{"formula": "orthorhombic BaIrGa₂", "sg": "Cmcm", "xc": "SevenNet-0 (machine-learned potential)", "remark": "doubtful: it relaxed to a cell whose proportions differ from the given one's by over 8%; without LO-TO splitting", "ω_max(Γ) [cm-1]": 183}
{"formula": "tetragonal Ta₂Co₃NiSi₄", "sg": "P-4m2", "xc": "PET-OMat-S (machine-learned potential)", "remark": "without LO-TO splitting", "ω_max(Γ) [cm-1]": 539}
{"formula": "β-KrF2", "sg": "P42/mnm", "xc": "r2SCAN+D3(BJ)", "remark": "without LO-TO splitting", "ω_max(Γ) [cm-1]": 524}
{"formula": "tetragonal Fe₅Co₄Mn", "sg": "P4/mmm", "xc": "MACE-MPA-0 (machine-learned potential)", "remark": "without LO-TO splitting", "ω_max(Γ) [cm-1]": 253}
{"formula": "orthorhombic PbGe₂Si₅", "sg": "Pmm2", "xc": "PET-OMAD-S (machine-learned potential)", "remark": "without LO-TO splitting", "ω_max(Γ) [cm-1]": 453}
{"formula": "rhombohedral UCdO₄", "xc": "r2SCAN", "remark": "without LO-TO splitting", "ω_max(Γ) [cm-1]": 659}
{"formula": "hexagonal ZnSe", "sg": "P6₃mc", "case": "[11-20] axis strained uniaxially by -2.4%", "xc": "PBEsol", "remark": "without LO-TO splitting", "ω_max(Γ) [cm-1]": 248, "observed": "unstrained ZnSe (zinc blende, F-43m): highest zone-centre phonon = 205 cm⁻¹ (powder, 300 K, Raman scattering)"}
{"formula": "cubic BeTiIrAl", "sg": "F-43m", "xc": "PET-OMat-S (machine-learned potential)", "remark": "without LO-TO splitting", "ω_max(Γ) [cm-1]": 378}
{"formula": "tetragonal NaCuIn₂Se₄", "sg": "I-42m", "xc": "MACE-MPA-0 (machine-learned potential)", "remark": "without LO-TO splitting", "ω_max(Γ) [cm-1]": 205}
{"formula": "cubic BaSi₂", "sg": "P4₃32", "case": "(001) in-plane biaxial strain of -0.75%", "xc": "PBEsol", "remark": "without LO-TO splitting", "ω_max(Γ) [cm-1]": 374, "observed": "BaSi2 (orthorhombic, Pnma): highest zone-centre phonon = 486 cm⁻¹ (film, Raman microscopy)"}
{"formula": "tetragonal TaZn₃", "sg": "I4/mmm", "xc": "HSEsol", "remark": "without LO-TO splitting", "ω_max(Γ) [cm-1]": 221}
{"formula": "B2Al3NP4", "sg": "R3m", "xc": "PET-MAD-S 1.6 (machine-learned potential)", "remark": "without LO-TO splitting", "ω_max(Γ) [cm-1]": 730}
{"formula": "cubic Au₂Sn₃Pb", "sg": "Pn-3m", "xc": "PET-OMat-S (machine-learned potential)", "remark": "without LO-TO splitting", "ω_max(Γ) [cm-1]": 113}
{"formula": "rhombohedral CS₁₄", "sg": "R-3m", "case": "P = 1.5 GPa", "xc": "r2SCAN+D3(BJ)", "remark": "without LO-TO splitting", "ω_max(Γ) [cm-1]": 1551}
{"formula": "cubic NiMgAs", "sg": "F-43m", "xc": "PBEsol", "remark": "without LO-TO splitting", "ω_max(Γ) [cm-1]": 290}
{"formula": "rhombohedral K₃AlF₆", "sg": "R-3", "xc": "SOGGA", "remark": "without LO-TO splitting", "ω_max(Γ) [cm-1]": 562}
{"formula": "orthorhombic ordered PbSnSe₀.₅S₁.₅", "sg": "Cmmm", "xc": "PBEsol", "remark": "without LO-TO splitting", "ω_max(Γ) [cm-1]": 234}
{"formula": "orthorhombic K₂PdF₃Cl", "sg": "Amm2", "xc": "r2SCAN", "remark": "without LO-TO splitting", "ω_max(Γ) [cm-1]": 516}
{"formula": "ZrCo5", "sg": "F-43m", "xc": "SevenNet-l3i5 (machine-learned potential)", "remark": "without LO-TO splitting", "ω_max(Γ) [cm-1]": 376}
{"formula": "trigonal ordered InP₀.₅As₀.₃₇₅Sb₀.₁₂₅", "sg": "P3m1", "xc": "GFN1-xTB (tight binding)", "remark": "without LO-TO splitting", "ω_max(Γ) [cm-1]": 349}
{"formula": "monoclinic B₇AlAs₂Sb₆", "sg": "Pm", "xc": "PET-MAD-S 1.6 (machine-learned potential)", "remark": "without LO-TO splitting", "ω_max(Γ) [cm-1]": 658}
{"formula": "orthorhombic TlInF₂", "sg": "Amm2", "xc": "optB88-vdW", "remark": "without LO-TO splitting", "ω_max(Γ) [cm-1]": 241}
{"formula": "cubic TiIrCuIn", "sg": "F-43m", "xc": "optPBE-vdW", "remark": "without LO-TO splitting", "ω_max(Γ) [cm-1]": 199}
{"formula": "tetragonal InBi", "sg": "P4/nmm", "xc": "PBEsol", "remark": "without LO-TO splitting", "ω_max(Γ) [cm-1]": 121}
{"formula": "rhombohedral MgPb₂Sn₂Te₅", "sg": "R3m", "xc": "PET-OMAD-S (machine-learned potential)", "remark": "without LO-TO splitting", "ω_max(Γ) [cm-1]": 202}
{"formula": "trigonal Bi₅SbS₄Te₅", "sg": "P3m1", "xc": "PET-OMat-S+D3(BJ) (machine-learned potential)", "remark": "without LO-TO splitting", "ω_max(Γ) [cm-1]": 222}
{"formula": "TlNaZn3O4", "sg": "Cm", "xc": "MACE-MPA-0 (machine-learned potential)", "remark": "without LO-TO splitting", "ω_max(Γ) [cm-1]": 516}
{"formula": "V2FePtNi4Pd4", "sg": "P1", "xc": "PET-OMat-S (machine-learned potential)", "remark": "without LO-TO splitting", "ω_max(Γ) [cm-1]": 256}
{"formula": "tetragonal PtPdIn₄", "sg": "P4/mmm", "xc": "PET-OMat-S (machine-learned potential)", "remark": "without LO-TO splitting", "ω_max(Γ) [cm-1]": 155}
{"formula": "monoclinic Na₂PbZn₂S₄", "sg": "C2/m", "xc": "SevenNet-l3i5 (machine-learned potential)", "remark": "without LO-TO splitting", "ω_max(Γ) [cm-1]": 308}
{"formula": "orthorhombic Ag₂ZrSSe₂", "sg": "Cmc2₁", "xc": "PET-OMAD-S (machine-learned potential)", "remark": "without LO-TO splitting", "ω_max(Γ) [cm-1]": 366}
{"formula": "tetragonal Pd₇Al", "sg": "I4/mmm", "xc": "EAM (force field)", "remark": "without LO-TO splitting", "ω_max(Γ) [cm-1]": 274}